Computed values

monoclinic CoPt2Ni (#8) (under uniaxial strain of -1.5% in the [100] direction) was studied in PET-OMat-S (machine-learned potential), where its energy relative to the unstrained cell equals 2.338 meV/atom and its uniaxial stress, positive in tension equals -3.786 GPa. Within r²SCAN, orthorhombic AlTaO4 (#36) (pressure: 10 GPa) is found to have a density of 6.742 g/cm³, a mean distance to the nearest neighbour of 1.817 Å and a mean distance from the Al site to its 7 nearest neighbours of 2.167 Å. In the lab, AlTaO4 (alumotantite, Pbcn) at ambient pressure shows a density of 7.47 g/cm³. hexagonal Mn2Zn2Ga2O7 (#194) was studied in PBE+U, where its net magnetic moment equals 0.77 μB per atom. rhombohedral In4GaAl2P7 (#160) (under uniaxial strain of -2% in the [0001] direction) was studied in MACE-MPA-0+D3(BJ) (machine-learned potential), where its volume equals 23.2 Å³ per atom. tetragonal YGa2AlN4 (#111) was studied in revTPSS, where its calculated band gap equals 1.41 eV. cubic HfO2 (pressure: 9 GPa) was studied in r²SCAN, where its volume equals 10.3 Å³ per atom. In the lab, HfO2 (Fm-3m) at ambient pressure shows a volume of 11.15 Å³/atom (diffraction). Within GGA-PBE, a sheet of SnHgSeTe (in-plane εxx = εyy = +2.25%) (remark: doubtful) is found to have an ionization potential of 4.95 eV. Within PBEsol+SOC, rock-salt TiC (#225) (remark: doubtful: it includes the strain energy of another functional's geometry) is found to have a formation energy of -0.91 eV per atom. Experimentally, TiC (Fm-3m) has a formation enthalpy of -179.6 kJ/mol (B1, 298 K). rhombohedral SnBiSbS4 (#160) was studied in rev-vdW-DF2, where its volume equals 24.6 Å³ per atom. Within GGA-PBEsol, orthorhombic CsCuO2 (#63) ((001) biaxial strain, ε = +0.75%) is found to have a volume of 21.8 Å³ per atom. Experiment gives unstrained CsCuO2 (Cmcm) a volume of 21.59 Å³/atom (diffraction). orthorhombic TiW3N2 (#44) was studied in PET-OMat-S (machine-learned potential), where its shear modulus (Hill average) equals 109.6 GPa, its Young's modulus (Hill average) equals 291.8 GPa, its Poisson's ratio (Hill average) equals 0.331, its longitudinal speed of sound in a polycrystal equals 5.533 km/s, its transverse speed of sound in a polycrystal equals 2.780 km/s and its elastic Debye temperature equals 402.7 K. Within GW (G₀W₀@PBE), tetragonal ordered AlP0.5As0.5 (#115) is found to have a calculated smallest direct gap of 2.094 eV. Within r²SCAN, trigonal GeSi2C2Sn (#156) (remark: doubtful: it includes the strain energy of another functional's geometry) is found to have a formation energy of 0.37 eV per atom. CuAu-ordered Ga0.5Al0.5N was studied in HSE06@PBE, where its calculated band gap equals 4.17 eV. Within GGA-PBE, a sheet of SnGeTe2 is found to have a calculated smallest direct gap of 0.955 eV. Within optB86b-vdW, rhombohedral CdCuO2 (#160) (under uniaxial strain of +1% in the [0001] direction) is found to have a net magnetic moment of 0.00 μB per atom. hexagonal SnBiF (#187) (lattice fixed to that of SnSbF) was studied in rVV10, where its calculated band gap equals 0.00 eV. A sheet of GeSSe was studied in HSE (remark: doubtful), where its ionization potential equals 6.52 eV. orthorhombic Ba3HfZr2O9 (#65) (lattice fixed to that of Ba3HfTi2O9) was studied in r²SCAN, where its calculated smallest direct gap equals 4.130 eV. Within PBE+D3(BJ), trigonal WReSSe3 (#156) is found to have a formation energy of -0.40 eV per atom. trigonal WVS3Se (#156) was studied in vdW-DF-cx, where its calculated band gap equals 0.00 eV. orthorhombic ordered Ta0.5Nb0.5O2 (#47) (under uniaxial strain of +2.4% in the [010] direction, other dimensions fixed) was studied in GGA-PBEsol, where its density of states within about 0.4 eV of the Fermi level equals 0.420 states/eV per atom and its uniaxial stress, positive in tension equals 12.53 GPa. Within PBE+U, orthorhombic Mg2CoO3 (#71) is found to have a formation energy of -2.46 eV per atom. Within PET-OMAD-S (machine-learned potential), stage-1 LiC6 ((0001) biaxial strain, ε = -1.5%) is found to have a volume of 8.2 Å³ per atom. monoclinic Sc4Ga3N7 (#12) was studied in PET-OMat-S (machine-learned potential) (remark: without LO-TO splitting), where its highest zone-center phonon frequency equals 665 cm⁻¹. Within r²SCAN, calcite-type InBO3 is found to have a density of 5.474 g/cm³, a mean distance to the nearest neighbour of 1.538 Å, a lattice constant a of 4.850 Å, a lattice constant c of 15.51 Å and a mean distance from the In site to its 6 nearest neighbours of 2.174 Å. Experimentally, it has a = 4.823, c = 15.456 Å (calcite type). cubic perovskite PbHfO3 was studied in r²SCAN, where its calculated band gap equals 2.91 eV. As measured, PbHfO3 (perovskite, Pbam) has a band gap of 3.4 eV (optical measurement). Within LAK, orthorhombic TiTaSi4 (#38) is found to have a density of states within about 0.2 eV of the Fermi level of 0.383 states/eV per atom. RuNiCu3 (I4mm) (-2.4% biaxial strain in the (110) plane, other dimensions held) was studied in r²SCAN, where its density of states within about 0.2 eV of the Fermi level equals 0.890 states/eV per atom, its energy relative to the unstrained cell equals 20.10 meV/atom and its mean in-plane stress, positive in tension equals -11.74 GPa. Within PET-OMat-S (machine-learned potential), trigonal Zn2NiO3 (#164) (lattice fixed to that of Mn2NiO3) is found to have a bulk modulus of 115 GPa. monoclinic InGaNAs (#8) was studied in r²SCAN, where its density equals 5.977 g/cm³, its mean distance to the nearest neighbour equals 2.153 Å, its lattice constant a equals 12.63 Å, its lattice constant b equals 3.712 Å, its lattice constant c equals 10.80 Å and its β of the conventional cell equals 115.9 °. Within r²SCAN0, ferroelectric LiTaO3 (R3c) (+0.75% biaxial strain in the (0001) plane) is found to have a calculated band gap of 6.34 eV. As measured, unstrained LiTaO3 (R3c) has a band gap of 4.8 eV (powder, UV-vis diffuse reflectance).